* InPO4 (space group I-4): N12 formation energy -2.03 eV per atom
* ordered Ba$_{0.5}$Sr$_{0.5}$Ge$_{2}$P$_{2}$ (space group P2/m): r2SCAN (remark: doubtful: it includes the strain energy of another functional's geometry) formation energy -0.43 eV per atom
* SrLi$_{2}$SiTe$_{4}$ (space group I-42m), biaxial ε$_{∥}$ = +0.8%, (001) plane: PBEsol+D3(BJ) calculated smallest direct gap 0.299 eV
* ordered W$_{0.25}$Mo$_{0.75}$Se$_{2}$ (space group P-6m2): r2SCAN+rVV10 volume 20.7 Å³ per atom
* Cs3Au2Br (space group Immm): MACE-MPA-0+D3(BJ) (machine-learned potential) formation energy -0.80 eV per atom
* ordered BeZnSe$_{1.5}$S$_{0.5}$ (space group Cm): r2SCAN+D3(BJ) lowest optical phonon at the zone centre (negative if imaginary) 65.55 cm⁻¹, mean electronic relative permittivity 5.811, long-wavelength refractive index (mean over directions) 2.411
* Al$_{3}$PAs$_{2}$ (space group I-4m2), biaxial ε$_{∥}$ = +2%, (001) plane: r2SCAN lattice constant a 4.046 Å, lattice constant c 16.47 Å, density 3.223 g/cm³, mean distance to the nearest neighbour 2.436 Å, shortest distance from As to its first shell of neighbours 2.463 Å, longest distance from As to its first shell of neighbours 2.464 Å
* KSeO2F (space group P21/m), +1.6% uniaxial strain along [100], other dimensions held: PBEsol calculated smallest direct gap 3.370 eV
* WMoCrC$_{3}$ (space group P-6): HSE06 calculated band gap 0.00 eV
* Hg$_{2}$GePbBi$_{4}$ (space group I-4): PBEsol density of states within about 0.2 eV of the Fermi level 0.236 states/eV per atom
* BaO$_{2}$ (space group Immm): PBEsol lowest optical phonon at the zone centre (negative if imaginary) 89.10 cm⁻¹, mean electronic relative permittivity 3.536, long-wavelength refractive index (mean over directions) 1.880 [measured: BaO2 (I4/mmm): refractive index = 1.85 (at 589 nm, greatest principal value)]
* Ag$_{2}$AlSn (space group P4/mmm): HISS density of states within about 0.2 eV of the Fermi level 0.260 states/eV per atom
* wurtzite GaP, ε_[11-20] = +1.6%, uniaxial: PBEsol energy relative to the unstrained cell 1.992 meV/atom, uniaxial stress, positive in tension 2.157 GPa
* NbO (space group Pm-3m), biaxial ε$_{∥}$ = +2%, (110) plane: r2SCAN+D3(BJ) volume 12.7 Å³ per atom [measured: unstrained NbO (Pm-3m): volume = 12.44 Å³/atom (diffraction)]
* CaF$_{2}$ (space group Fm-3m): CAM-B3LYP calculated band gap 12.61 eV [measured: band gap = 12.0 eV (298 K)]
* PbFCl-type ZrOS: LAK volume 14.2 Å³ per atom [measured: ZrOS (P213): volume = 15.40 Å³/atom (diffraction)]